Benchmark for C6H6AgN3O4 (P21/c)

Volume: calculated: r2SCAN+rVV10 9.78 Å³/atom | experiment: 10.22 Å³/atom (298 K, diffraction)